DFT results

At the vdW-DF-cx level, Fe3Zn (space group Immm, orthorhombic) shows a V/N of 11.5 Å3/atom. According to DFT (PBEsol), V6WPd (space group Cmmm, orthorhombic) has a V/N of 13.4 Å3/atom. According to PET-OMat-S (machine-learned potential), Li3RhH6 (space group C2/m, monoclinic) has a V/N of 8.0 Å3/atom. At the r2SCAN+D3(BJ) level, Cs2PoI6 (space group Fm-3m) shows a V/N of 46.2 Å3/atom. In the lab, it shows a volume of 45.52 Å³/atom (diffraction).